CdHfO3 (I4/mcm, #140); optPBE-vdW; heat of formation: -2.67 eV/atom
YScTaNbO8 (P2, #3), +3% axial strain in the [100] direction; DFT (PBEsol); strain energy: 5.859 meV/atom; axial stress under uniaxial loading (tensile positive): 5.653 GPa
TiTe3Se (Ama2); HSE06 hybrid DFT (remark: without LO-TO splitting); highest optical phonon frequency at Γ: 284 cm^-1
NiZn2Ga (P63/mmc); vdW-DF-cx; DOS near EF (about ±0.2 eV): 0.252 states/eV per atom
NbTe4 (P4/mcc, #124), +1.5% biaxial strain parallel to (100), zero out-of-plane strain; N12; strain energy: 2.821 meV/atom; average in-plane normal stress (+ tensile, − compressive): 1.323 GPa
CrFeH (Pmma, #51), biaxial ε∥ = +1.5%, (100) plane; GAM; V/N: 8.0 Å3/atom
Mo4CrMn3 (P4/mmm), +3% biaxial strain in the (001) plane; PBEsol+DMFT; computed electronic band gap: 0.00 eV
ScCo3B2 (P6/mmm); DFT (PBEsol); V/N: 9.9 Å3/atom [measured: volume 10.27 Å³/atom (diffraction)]
Sc2CoVO6 (R3); PBEsol+DMFT; largest lasting magnetic moment of any d shell in the paramagnetic regime: 2.835 μ_B; max. instantaneous d moment: 2.871 μ_B
Cu2SiSe4 (I-42m), +2.4% biaxial strain in the (110) plane, other dimensions held; r2SCAN meta-GGA; computed electronic band gap: 0.00 eV
MnNi12Ag3 (P4/mmm, #123); HSE06 hybrid DFT (remark: doubtful: it includes the strain energy of another functional's geometry); heat of formation: 0.12 eV/atom
HfPd2Cu (P4/mmm); PET-MAD-S 1.6 (machine-learned potential); G_Hill: 49.39 GPa; VRH Young's modulus: 132.3 GPa; energy relative to the I4/mmm phase: 76.39 meV/atom; Voigt-Reuss-Hill Poisson ratio ν_VRH: 0.339
YWN3 (Pmc21, #26); r2SCAN meta-GGA; median optical transition energy E_med: 5.591 eV
MgTiZnGa (Pmmm, #47); DFT-LDA; V/N: 15.2 Å3/atom
Zr5Te4 (I4/m, #87), +1.6% biaxial strain parallel to (001), zero out-of-plane strain; r2SCAN meta-GGA; nearest-neighbor distance averaged over all atoms: 2.963 Å; shortest Te–neighbor distance in the first coordination shell: 2.944 Å; longest Te–X distance (X = first-shell neighbor): 3.113 Å
Sb4S3Se2Te (P3m1, #156), +1.5% axial strain in the [1-100] direction; rev-vdW-DF2; V/N: 27.4 Å3/atom
Ba2WO5 (Pnma, #62), biaxial ε∥ = +0.5%, (001) plane; PET-OMAD-S (machine-learned potential); V/N: 15.2 Å3/atom
Ge4Se3Te (Pm, #6); rSCAN (remark: doubtful: it includes the strain energy of another functional's geometry); heat of formation: -0.14 eV/atom
LuInTe3 (Cmc21); HSE06+D3(BJ); computed Eg^dir: 1.430 eV
Sn3SSeTe (C2/m), C2 order with 57% unlike pairs; PET-OMAD-S (machine-learned potential); bulk modulus: 50 GPa
Ti4Ir2Si3Ge (Imma, #74); HSE06 hybrid DFT (remark: doubtful: it includes the strain energy of another functional's geometry); total-energy difference E − E(ordered Amm2): 3.821 meV/atom
BaF2 (P4/nmm, #129); HSE06 hybrid DFT; computed electronic band gap: 8.48 eV [measured: BaF2 (Fm-3m): band gap 10.59 eV]
Ba4Ti3Se10 (I4/mmm, #139), with the lattice vectors of Ba4Zr3Se10; DFT (PBEsol); DOS near EF (about ±0.4 eV): 0.324 states/eV per atom
Hf5Rh (C2/m, #12); r2SCAN meta-GGA; average Hf-site bond length (first coordination sphere): 3.191 Å
PbVS3 (Cmc21, #36), (100)-layered antiferromagnetic order; DFT (PBEsol); maximum local spin moment: 0.845 μ_B; ΔE with respect to the FM-initialized state: 1.85 meV per V atom
Mg5TaO6 (C2/m, #12); DFT (PBEsol); Voigt-Reuss-Hill Poisson ratio ν_VRH: 0.406; polycrystalline longitudinal sound velocity: 5.830 km/s; shear sound speed (polycrystalline): 2.320 km/s; Debye temperature (elastic): 365.8 K
MoPtGa (Cmmm), +2% uniaxial strain along [100]; DFT (PBEsol); V/N: 15.0 Å3/atom
Ca2CuRh3 (R-3m, #166); PET-OMat-S (machine-learned potential) (remark: without LO-TO splitting); highest optical phonon frequency at Γ: 250 cm^-1
Zn2GaSn (Pmma, #51); DFT (PBEsol) (remark: doubtful); DOS near EF (about ±0.2 eV): 0.351 states/eV per atom
Y4Ir7Ge6 (Im-3m, #229); r2SCAN meta-GGA; Voigt-Reuss-Hill Poisson ratio ν_VRH: 0.245; polycrystalline longitudinal sound velocity: 5.055 km/s; shear sound speed (polycrystalline): 2.939 km/s; Debye temperature (elastic): 376.2 K
TiS2 (P63/mmc, #194); r2SCAN+D3(BJ); theoretical density: 3.223 g/cm3; nearest-neighbor distance averaged over all atoms: 2.435 Å; length of lattice vector a: 3.331 Å; length of lattice vector c: 12.01 Å; mean distance between the sulfur site and the 3 closest atoms: 2.435 Å [measured: TiS2 (hexagonal, P-3m1): density 3.22 g/cm³]
MgSc2N (P63/mmc, #194), biaxial ε∥ = -3%, (0001) plane; r2SCAN meta-GGA; length of lattice vector a: 3.141 Å; length of lattice vector c: 15.91 Å; theoretical density: 3.132 g/cm3; nearest-neighbor distance averaged over all atoms: 2.432 Å; shortest Mg–neighbor distance in the first coordination shell: 3.141 Å; longest Mg–X distance (X = first-shell neighbor): 3.285 Å